Simulation summary

HSE06 run on wurtzite CdSe finished: low-frequency dielectric constant = 9.4; vs experiment: static permittivity = 10.2 (300 K)
G0W0 from PBE run on alpha-SnSe, on the r2SCAN+rVV10 structure finished: calculated band gap Eg = 1.08 eV; vs experiment: band gap = 0.96 eV (orthorhombic alpha-SnSe, single crystal, 300 K)
BLYP run on orthorhombic Ba2YCu3O7 finished: unit cell dimension a = 3.862 Å, unit-cell edge length b = 3.963 Å, lattice constant c = 12.132 Å; vs experiment: a = 3.82, b = 3.88, c = 11.662 Å (diffraction, on the paper's own axes)
rVV10 run on thiospinel FeCr2S4 finished: formation energy = -0.67 eV/atom; vs experiment: formation enthalpy = -488 kJ/mol, or -0.723 eV per atom (at 298 K, by galvanic cell measurements)
PBEsol run on L12 LuPt3 finished: volume per atom = 16.3 Å³ per atom; vs experiment: volume = 16.33 Å³/atom (diffraction)
MS2 run on A15 Nb3Ir finished: unit cell dimension a = 5.125 Å; vs experiment: a = 5.135 Å (experimental value quoted from ICSD 640833)
HSE06 run on Sr2CuO2Cl2 (#139), on the r2SCAN structure (remark: on the structure from r²SCAN) finished: high-frequency dielectric constant = 3.74; vs experiment: electronic permittivity = 3.8 (quoted experimental value)
LDA run on CoPS3 (#12) finished: net magnetic moment μ = 0.00 μB/atom
r2SCAN run on CeNiC2 (#38) finished: unit cell dimension a = 3.872 Å, unit-cell edge length b = 4.504 Å; vs experiment: a = 3.875, b = 4.548, c = 6.16 Å (orthorhombic CeNiC2-type, 300 K, Amm2 setting, powder XRD, on the paper's own axes)
PBE run on CuNb3O8 (#14) finished: calculated band gap Eg = 0.80 eV; vs experiment: band gap = 1.3 eV (300 K)
PBE+D3 run on scheelite-type BaWO4 finished: compression modulus = 60 GPa; vs experiment: bulk modulus = 57 GPa
LDA run on pyrite-type NiS2 finished: Ni spin moment = 0.00 μ_B; vs experiment: ordered moment = 1.17 μB (for Ni, 4.2 K, neutron powder diffraction)
revPBE run on inverse spinel CoGa2O4 (#74) finished: Co spin moment = 2.47 μ_B
PBE+D3 run on Be4B (P4/nmm) finished: formation energy = -0.01 eV/atom; vs experiment: formation enthalpy = -18.8 kcal/mol (298 K)
B3LYP run on α-CdSO4 finished: volume per atom = 13.0 Å³ per atom; vs experiment: volume = 12.12 Å³/atom (diffraction)
rev-vdW-DF2 run on Pb5Ge3O11 (P3) finished: unit cell dimension a = 10.295 Å, lattice constant c = 10.760 Å; vs experiment: a = 10.19, c = 10.624 Å (ferroelectric, trigonal P3)
PBE0 run on Cs2Hg6S7 (P42nm), on the r2SCAN+rVV10 structure finished: calculated smallest direct band-gap energy Eg,dir = 2.16 eV; vs experiment: band gap = 1.63 eV (tetragonal)
QSGW run on perovskite BaZrS3 (#62), on the r2SCAN+rVV10 structure finished: calculated band gap Eg = 2.35 eV; vs experiment: band gap = 1.92 eV (single crystal, 295 K, band-to-band photoluminescence)
PBE run on BiCuOSe (P4/nmm) finished: elastic constant C33 = 90.7 GPa, elastic constant C44 = 23.5 GPa, elastic constant C66 = 38.7 GPa
PBEsol run on KInS2 (#15) finished: volume per atom = 27.7 Å³ per atom; vs experiment: volume = 27.91 Å³/atom (diffraction)
r2SCAN+D3 run on MoSi2-type Hf2Cu (#139) finished: formation energy = -0.15 eV/atom
HSE06 run on ZrSe3 (#11) finished: high-frequency dielectric constant = 7.47
PBEsol run on GaBr3 (P21/c) finished: unit cell dimension a = 8.983 Å, unit-cell edge length b = 5.785 Å, lattice constant c = 11.041 Å, lattice angle β = 107.65 deg
r2SCANh run on Tl4CdI6 (#128) finished: calculated band gap Eg = 2.98 eV; vs experiment: band gap = 2.8 eV
B3LYP run on monoclinic EuPO4 finished: unit cell dimension a = 6.424 Å, unit-cell edge length b = 6.950 Å, lattice constant c = 8.099 Å, lattice angle β = 126.04 deg; vs experiment: b = 6.864 Å (powder X-ray diffraction, on the paper's own axes)
r2SCAN run on tetragonal CsO2 finished: cohesive energy per atom = 3.04 eV/atom
HSE06 run on TiCl4 (P21/c) (remark: it relaxed far from the starting structure) finished: calculated band gap Eg = 4.98 eV
r2SCANh run on VMoO5 (#85) finished: volume per atom = 13.4 Å³ per atom; vs experiment: volume = 13.30 Å³/atom (diffraction)
r2SCANh run on AgBiP2S6 (#2) finished: calculated smallest direct band-gap energy Eg,dir = 2.21 eV; vs experiment: band gap = 1.7 eV (powder, 295 K, diffuse reflectance)
vdW-DF3-opt2 run on Cs (#229) finished: unit cell dimension a = 5.935 Å; vs experiment: a = 6.045 Å (bcc, probably low temperature)
LDA run on C14 TaMn2 finished: volume per atom = 12.4 Å³ per atom; vs experiment: volume = 13.26 Å³/atom (diffraction)
PBEsol run on CdI2-type GeI2 finished: unit cell dimension a = 4.195 Å, lattice constant c = 6.910 Å; vs experiment: a = 4.249, c = 6.833 Å (hexagonal, single crystal)